Formula, Space group, System, Functional, Remark, Result, lab value
ZrNi6Ge6, P-31m, "Al substituting for Ge (site 2 of 3), 1 in 18", HSEsol, -, average DOS within approximately ±0.4 eV of the Fermi level 0.432 states/eV per atom, -
BaCo2Si2, -, "(101)-oriented film, approximately 11 Å thick, indexed in the ordered unit cell, with Ge on the outermost Si sites", r2SCAN, -, calculated bandgap energy 0.00 eV, -
ordered Sb2Se0.5Te2.5 (100) surface, No. 44, 8.7 Å slab, PBEsol, -, nearest-neighbor distance averaged over all atoms 2.808 Å; slab thickness between the outermost nuclei 7.553 Å; minimum atomic pair distance r_min 2.585 Å, -
Au3Sn4, -, "(100)-oriented film, thickness ≈ 8 Å, indices referred to the ordered cell", PBEsol, -, a-axis length 4.529 Å; lattice constant b 9.654 Å; nearest-neighbor distance averaged over all atoms 2.758 Å; thickness between the outermost atoms 6.703 Å, -
Mg2Sn2Sr, No. 129, "Sr_{i}^{0} center, 30-atom supercell", r2SCAN, -, average DOS within approximately ±0.4 eV of the Fermi level 0.154 states/eV per atom, -
Ba3Lu2O6 (101) surface, No. 139, 12.6 Å slab, r²SCAN+rVV10, -, specific surface energy 0.91 J m⁻², -
Ge3Ta2Zr3, No. 193, "Nb_{Zr} center, substituted fraction x = 1/12", MACE-MPA-0 (machine-learned potential), -, substitution energy 0.72 eV, -
Co4CuTi3, No. 166, -, r²SCAN+rVV10, -, average DOS within approximately ±0.4 eV of the Fermi level 0.721 states/eV per atom, -
Al2C2V3W, No. 156, -, HSE06, -, calculated bandgap energy 0.00 eV, -
ordered GaP0.8Sb0.2 (010) surface, No. 8, 7.9 Å slab, PBEsol, -, specific surface energy 0.74 J m⁻², -
IrPdRu (11-20) surface, No. 156, 8.1 Å slab, PBEsol, -, E_vac − E_F 4.81 eV, -
FeO6RuSr, No. 149, "Mn_{Fe} center, substituted fraction x = 1/6", r2SCAN, -, maximum atom-resolved spin moment 2.586 μB, -
RbIn4I5, -, "(100) film, about 11 Å thick ({310} on the underlying cubic axes), with Tl for the outermost In", PBEsol, -, nearest-neighbor distance averaged over all atoms 3.282 Å; thickness between the outermost atoms 9.577 Å; nearest-neighbor distance between a substituted site and the rest of the film 3.195 Å, -
Ag2Al3, No. 166, -, r2SCAN, -, volume per atom 16.4 Å3/atom, -
wolframite-type GaTaO4, P2/c, "Ag substituting for Ga, 1 in 4", SCAN0, doubtful, calculated widest band gap in the vicinity of the Fermi level 2.862 eV, "undoped GaTaO4 (P2/c): band gap = 4.61 eV (powder, diffuse reflectance)"
ordered Hf0.25Zr0.75Se2, No. 166, "two-dimensional crystal, 2 layers thick", HSE06+D3, -, cleaving energy 0.23 J m⁻², -
CrFePd5Pt, No. 38, -, r2SCAN, -, mean interatomic distance between palladium and its 12 nearest neighbouring atoms 2.745 Å, -
FeCr2O4, Cmcm, -, HSE06, -, maximum atom-resolved spin moment 3.535 μB, -
PtAg3, C2/m, "(010) surface, 4.2 Å film", r²SCAN+SOC, -, E_vac − E_F 4.39 eV, -
BeH2, No. 122, "H_{i}^{0} center, Be-rich environment, 48 atoms per supercell", HSE06, doubtful: it includes the strain energy of another functional's geometry, E_f 2.97 eV, -
Sn2PtS4Se2, Cm, "sheet, 2 layers", rev-vdW-DF2, -, electron band mass 1.05 m_e, -
ordered BeSe0.5Te0.5, No. 115, "Sb_{Se} center, substituted fraction x = 1/16", LC-ωPBE, -, calculated ε(lowest unoccupied) − ε(highest occupied) 4.834 eV; total spin magnetic moment of the cell 1 μB; maximum atom-resolved spin moment 0.233 μB, -
Ba5Ca (10-10) surface, No. 189, 6.4 Å slab, HSE12s, "doubtful: the cells may differ in a second way, such as a distortion that only some of them made, so their differences needn't come from the stated change", E_vac − E_F 2.35 eV, -
ordered InP0.2As0.8, No. 44, -, HSE06, -, calculated bandgap energy 0.58 eV, -
UFe4Al8, C2/m, "neutral Al vacancy (12-fold site), 26-atom cell", BLYP, -, average DOS within approximately ±0.4 eV of the Fermi level 1.000 states/eV per atom; spin polarisation near the Fermi level 17.38 %; total spin magnetic moment of the cell 12.42 μB; maximum atom-resolved spin moment 1.437 μB, -
Pd2Si, No. 157, "Ca_{Pd} center (4-fold site), substituted fraction x = 1/18", AM05, -, average DOS within approximately ±0.4 eV of the Fermi level 0.271 states/eV per atom, -
AgP2S6V, -, "P_{S}^{0} center (site 3 of 3) in a sheet, 20-atom supercell", HSE06, not the ground state, total spin magnetic moment of the cell 2.999 μB; maximum atom-resolved spin moment 1.620 μB, -
O5PRu2, No. 141, -, MACE-MPA-0 (machine-learned potential), -, volume per atom 11.7 Å3/atom, -
AlCr3Hf2, No. 166, "Al_{Hf}^{0} center, 24-atom supercell", SCAN, -, average DOS within approximately ±0.4 eV of the Fermi level 0.981 states/eV per atom, -
MnBiNbO5, P1, -, BEEF-vdW, -, calculated widest band gap in the vicinity of the Fermi level 2.102 eV; calculated ε(lowest unoccupied) − ε(highest occupied) 2.102 eV, -
O3VZn, No. 2, -, PBEsol, -, net magnetic moment μ 0.20 μB per atom, -
Br2Cl4Rb2Zr (010) surface, No. 12, 14.5 Å slab, r²SCAN+SOC, -, calculated E_g (direct) 3.492 eV, "bulk Br2Cl4Rb2Zr (alloy, Fm-3m): optical gap = 3.78 eV (optical band gap)"